Calculated properties

Crystal; Symmetry; System; Functional; Remark; Result; experimental value
rhombohedral boron nitride; -; isolated sheet, 2 layers; r2SCAN; -; theoretical smallest direct gap 5.220 eV; BN (hexagonal layered, P63/mmc): smallest direct gap = 6.36 eV (film, 300 K, photocurrent excitation spectroscopy)
orthorhombic IrCuAl₂(110) slab; #67; 4.3 Å film; PBE; -; surface energy 1.6 J m⁻²; -
monoclinic W₂MoGe₂Si₄; #8; Sb substitutional on Ge (next to 1 Mo, 5 Si and 4 W), 1 in 6; PBE; -; substitution energy 1.6 eV; -
GaSe (gallium(II) selenide); -; isolated sheet; HSE06@PBE; -; conduction band minimum below the vacuum level 3.3 eV; -
tetragonal TiNbCN; #123; -; PBEsol; without LO-TO splitting; highest Γ-point phonon frequency 610 cm⁻¹; -
NaMgBO3; C2/c; Ge substituting for B, 1 in 6; PBE; -; "total spin moment per cell 1 μB; largest local spin magnetic moment μ_spin 0.309 μB"; -
HfZrSe2Te2; P2/m; -; LDA; -; density of states N(E) averaged over approximately EF ± 0.4 eV 0.246 states/eV per atom; -
AgGaTe2; I-42d; -; PBE+D3; -; ΔEf -0.3 eV/atom; formation enthalpy = -140.2 kJ/mol
FeNiAs4; R-3m; (11-20) surface, 6.1 Å film; rSCAN; doubtful; density of states N(E) averaged over approximately EF ± 0.2 eV 0.526 states/eV per atom; -
cubic HgLi₃(110) slab; #225; 6.9 Å film; r2SCAN; -; E_vac − EF 3.4 eV; -
δ-Al₃Ni₂(0001) slab; #164; 14.6 Å film; PBEsol; -; density of states N(E) averaged over approximately EF ± 0.2 eV 0.259 states/eV per atom; -
monoclinic ordered Ta₀.₂₅Nb₀.₇₅P; #5; -; r2SCAN; -; mixing energy relative to NbP and TaP in the I41md structure -1.305 meV atom⁻¹; -